r²SCAN+rVV10 run on monoclinic Tl3PmS3 (space group P2_1/m) finished: shear modulus of elasticity = 13 GPa, modulus of elasticity in tension = 33 GPa
r²SCAN+rVV10 run on CuAu-I ordered InGaAs2 finished: volume per atom = 25.2 Å^3/atom
AFQMC on cohesion (with the RPA's size correction) run on Ba4P2O (space group I4/mmm) finished: atomisation energy per atom calculated with AFQMC = 4.088 eV per atom, relative correlation contribution to the cohesive energy = 41 %
r²SCAN+U+rVV10 run on Magnéli phase V6O11 finished: ΔEf = -2.50 eV per atom [experiment: formation enthalpy = -4099 kJ/mol (powder, 298.15 K, combustion calorimetry)]
DFT (r2SCAN) run on orthorhombic HfTiO4 (space group P2_12_12) finished: volume per atom = 11.2 Å^3/atom
DFT (r2SCAN) run on tetragonal ReMnRh6 (space group P4/mmm) finished: shear modulus of elasticity = 152 GPa, modulus of elasticity in tension = 382 GPa
DFT (r2SCAN) run on Co3In2Sn2 (space group Immm), (011) surface finished: surface formation energy = 1.02 J m⁻²
DFT (r2SCAN) run on orthorhombic CoIr5 (space group Cmmm), (111) surface finished: surface formation energy = 2.78 J m⁻²
r²SCAN0 run on monoclinic LaMoO4 (space group C2/c) finished: magnetization M = 0.00 μB/atom
DFT (r2SCAN) run on rhombohedral Li2MgZnN2 (space group R3m) finished: shear modulus of elasticity = 91 GPa, modulus of elasticity in tension = 217 GPa
DFT (r2SCAN) run on monoclinic Al2TeS2 (space group Cc) finished: volume per atom = 25.3 Å^3/atom
G0W0 with the Wannier-Mott model (from r²SCAN) run on orthorhombic Ag3PSe4 (space group Pmn2_1) (remark: estimated for the indirect exciton, with the direct one at 1.61 eV, and with the binding by the Wannier-Mott model) finished: theoretical optical bandgap at the G0W0/BSE level = 1.42 eV